When Zn21NiIn2Te24 (space group Pm) is calculated with r2SCAN, the formation energy from the elements is -0.5 eV per atom.

We ran r2SCAN+U on olivine-type MnCaGeO4 and found that its formation energy from the elements is -2.5 eV per atom.

We ran r2SCAN on Zr3C2Te (space group P-3m1, No. 164) and found that its formation energy from the elements is -1.0 eV per atom.

We ran r2SCAN on Zn7Pd4La3 (space group C2/m, No. 12) and found that its formation energy from the elements is -0.6 eV per atom.

When La6Ba4Si6O25 (space group Pm, No. 6) is calculated with r2SCAN, the formation energy from the elements is -3.4 eV per atom.

When GaB6 (space group C2/m, No. 12) is calculated with r2SCAN, the formation energy from the elements is 0.1 eV per atom.

We ran HSE06 on 2H delafossite silver aluminium oxide and found that its formation energy from the elements is -2.0 eV per atom.

We ran LDA on MoTa5Te4 (space group Cmmm, No. 65) and found that its formation energy from the elements is -0.2 eV per atom.

When Li2Ni2Ga3 (space group R-3m) is calculated with r2SCAN, the formation energy from the elements is -0.4 eV per atom.

We ran r2SCAN+rVV10 on BiLaSr4Te4 (space group I4/m, No. 87) and found that its formation energy from the elements is -1.9 eV per atom.

When Pd6Ge5Sb (space group P2_1/m, No. 11) is calculated with r2SCAN, the formation energy from the elements is -0.4 eV per atom.

When Mn2Pb2O7 (space group Fd-3m, No. 227) is calculated with r2SCAN, the formation energy from the elements is -1.5 eV per atom.

When HfZrO4 (space group Pban) is calculated with r2SCAN, the formation energy from the elements is -3.7 eV per atom.

When V3Ta2B12 (space group C2/m, No. 12) is calculated with r2SCAN, the formation energy from the elements is -0.6 eV per atom.

We ran r2SCAN on Rh2ReMoTi2C3 (space group R3m, No. 160) and found that its formation energy from the elements is -0.5 eV per atom.

When monoclinic magnesium wolframate is calculated with r2SCAN, the formation energy from the elements is -2.7 eV per atom. Experimentally, it has a formation enthalpy of -345.2 kcal/mol (298 K).

When Pd3Ta (space group Pmmn, No. 59) is calculated with r2SCAN, the formation energy from the elements is -0.5 eV per atom. Measurements on Pd3Ta (I4/mmm) find a formation enthalpy of -144.4 kJ/mol (direct synthesis calorimetry at 1473 K).

When RhFe2BO6 (space group Pnma, No. 62) is calculated with r2SCAN+U, the formation energy from the elements is -1.7 eV per atom.

We ran r2SCAN on MoMn3CoN5 (space group Pnma, No. 62) and found that its formation energy from the elements is -0.5 eV per atom.

When Cu24Ge7Sb (space group Imm2, No. 44) is calculated with r2SCAN, the formation energy from the elements is 0.0 eV per atom.

We ran r2SCAN on Nb8Ba5TlKO26 (space group P4/mmm, No. 123) and found that its formation energy from the elements is -3.0 eV per atom.

We ran r2SCAN on La2SrSb5Se4S8 (space group P1, No. 1) and found that its formation energy from the elements is -1.0 eV per atom.

When PtLi (space group P-6m2, No. 187) is calculated with r2SCAN+D4, the formation energy from the elements is -0.6 eV per atom.

When KBaO(OH) (space group Cmcm) is calculated with r2SCAN+rVV10, the formation energy from the elements is -2.0 eV per atom.